Calculated properties

formula & symmetry & system & method & atomic volume [Å^3/atom] & measured \\
\hline
monoclinic molybdenum(III) sulfide (Mo2S3) & No. 11 & - & r2SCAN+D4 & 16.5 & volume = 16.48 Å³/atom (diffraction) \\
EuHgPb & P63mc & - & r2SCAN+rVV10 & 28.4 & - \\
rhombohedral VCO3 & No. 167 & - & r2SCAN+U & 9.8 & - \\
tetragonal zirconium nickel phosphide ZrNi2P2 & No. 139 & - & PBE & 13.2 & - \\
cubic cesium manganese palladium fluoride Cs2MnPdF6 & No. 225 & - & r2SCAN+rVV10 & 16.0 & - \\
cubic rubidium mercury chloride RbHgCl3 & No. 221 & - & r2SCAN+rVV10 & 28.9 & - \\
hexagonal Fe3Ge2Sb & No. 191 & - & r2SCAN & 15.8 & - \\
LiNbO3-type LiOsO3 & R3c & - & HSE06 & 9.8 & - \\
tetragonal SCOC (Sr2CuO2Cl2) & No. 139 & - & r2SCAN+rVV10 & 17.3 & volume = 17.63 Å³/atom (diffraction) \\
triclinic sodium manganese fluoride Na2MnF4 & No. 1 & - & r2SCAN & 12.9 & - \\
EuNi3Cu2 & P6/mmm & - & r2SCAN & 14.1 & - \\
MnWCl5 & C2221 & - & r2SCAN+U & 27.5 & - \\
tetragonal lithium rhodium silicide LiRh2Si2 & No. 127 & - & r2SCAN & 13.4 & - \\
Hg3Re2O8 & P-1 & - & r2SCAN+rVV10 & 17.9 & - \\
Ba2ZnO3 & R-3 & no spin & r2SCAN+U & 18.1 & Ba2ZnO3 (C2/c): volume = 17.36 Å³/atom (diffraction) \\
monoclinic thallium titanium oxide Tl2Ti2O5 & No. 15 & - & r2SCAN+U & 15.4 & - \\
(Se5S3)(Br2)2 & Cm & - & r2SCAN+D4 & 32.7 & - \\
orthorhombic diiron trioxide (Fe2O3) & No. 64 & - & r2SCAN+U & 11.0 & Fe2O3 (R-3c): volume = 10.09 Å³/atom (diffraction) \\
monoclinic lead sulfocyanate (Pb(SCN)2) & No. 15 & - & r2SCAN+rVV10 & 18.3 & volume = 18.62 Å³/atom (diffraction) \\
Y2MgPtO6 & P21/c & no spin & r2SCAN+rVV10 & 11.4 & - \\
rhombohedral lutetium gallium oxide Lu3GaO6 & No. 148 & - & HSE06 & 12.8 & - \\
monoclinic lutetium bismuth tantalum oxide LuBiTa2O8 & No. 5 & - & r2SCAN & 12.5 & - \\
tetragonal lanthanum manganese iron silicide La2MnFeSi2 & No. 115 & - & r2SCAN & 21.4 & - \\
Zn4GaAsS4 & I-4 & - & r2SCAN & 20.4 & - \\
RbPaSe3 & Pm-3m & - & r2SCAN & 33.2 & - \\
orthorhombic yttrium orthotantalate (YTaO4) & No. 36 & treated as non-magnetic & r2SCAN & 13.1 & YTaO4 (P2/c): volume = 12.21 Å³/atom (diffraction) \\
trigonal antimony sesquioxide (Sb2O3) & No. 164 & - & PBE & 14.5 & Sb2O3 (Fd-3m): volume = 17.34 Å³/atom (diffraction) \\
orthorhombic C4O2N4S2 & No. 58 & - & r2SCAN+D4 & 14.6 & - \\
tetragonal KBC2N4 & No. 122 & - & r2SCAN & 13.9 & - \\
cubic lead nickel manganese oxide PbNi3Mn4O12 & No. 204 & - & r2SCAN & 9.6 & - \\
Fr2TiF6 & Fm-3m & - & HSE06 & 22.9 & - \\
orthorhombic W2ReCo intermetallic & No. 63 & - & r2SCAN & 14.5 & - \\